First-principles data

Q: What does PET-MAD-S 1.6+D3(BJ) (machine-learned potential) give for borazine (BNH2) (at 1.5 GPa) (remark: without LO-TO splitting)?
A: The maximum zone-center phonon frequency (no LO-TO splitting) is 3569 cm^-1.
In the lab, BNH2 (P43212) at ambient pressure shows a highest zone-centre phonon of 3442 cm⁻¹ (105 K, ATR infrared spectroscopy).